{"compound": "AlNb2C MAX phase", "observed": "bulk modulus = 165 GPa (sound velocities)", "method": "r²SCAN+rVV10", "bulk modulus B [GPa]": 188}
{"compound": "ceria (CeO2)", "observed": "bulk modulus = 230 GPa (fluorite, pressure derivative 4, diamond anvil cell compression)", "method": "RPBE", "bulk modulus B [GPa]": 160}
{"compound": "chalcopyrite ZnSnAs2", "space_group": "I-42d", "method": "DFT (r2SCAN)", "bulk modulus B [GPa]": 62}
{"compound": "L12 AlNi3", "observed": "bulk modulus = 173.9 GPa (L1_2)", "method": "PET-OMat, Reuss's bound at 300 K, on a structure that the potential relaxed and DFT didn't", "bulk modulus B [GPa]": 178}
{"compound": "bixbyite In2O3", "space_group": "Ia-3", "observed": "bulk modulus = 184 GPa (powder, synchrotron XRD in diamond anvil cell at room temperature)", "method": "r²SCAN0", "bulk modulus B [GPa]": 187}
{"compound": "CdSb", "space_group": "Pbca", "method": "revPBE+D3", "bulk modulus B [GPa]": 49}
{"compound": "rocksalt BaSe", "observed": "bulk modulus = 39.6 GPa (298 K, isothermal)", "method": "vdW-DF-cx", "bulk modulus B [GPa]": 40}
{"compound": "elpasolite BiAgCs2Br6", "observed": "bulk modulus = 27.3 GPa", "method": "revPBE", "bulk modulus B [GPa]": 15}